[r2SCAN+D4] monoclinic NiWO4: ΔEf = -2.0 eV per atom [measured: formation enthalpy -1130 kJ/mol (298 K, Kubaschewski's thermochemical tables)]
[B3LYP] FePS3 (C2/m) (remark: it relaxed far from the starting structure): calculated smallest direct band-gap energy Eg,dir = 2.87 eV
[an optimally tuned hybrid with spin-orbit coupling] rock-salt BaTe (Fm-3m), r2SCAN+rVV10 optimized structure: calculated smallest direct band-gap energy Eg,dir = 3.13 eV
[PET-OMATPES (a learned potential that was trained on r2SCAN), at its own relaxed structure and not DFT's] C15 HfV2 (Fd-3m) (remark: in space group I4_1/amd): ΔEf = 0.1 eV per atom
[vdW-DF-cx] spinel CdIn2O4 (Fd-3m): cell volume per atom = 14 Å³ per atom [measured: volume 13.75 Å³/atom (diffraction)]
[AM05] α-BeCl2 (Ibam) (remark: it relaxed far from the starting structure): cell volume per atom = 50 Å³ per atom [measured: volume 22.58 Å³/atom (diffraction)]
[HSE06 hybrid DFT] Cu2 In1 Mn1 (Fm-3m): cell volume per atom = 15 Å³ per atom [measured: volume 15.02 Å³/atom (diffraction)]
[B3LYP] Gd(NO3)(OH)2 (P21): a = 6.490 Å, cell length b = 3.771 Å, unit-cell edge length c = 7.896 Å, lattice parameter β = 95.87 °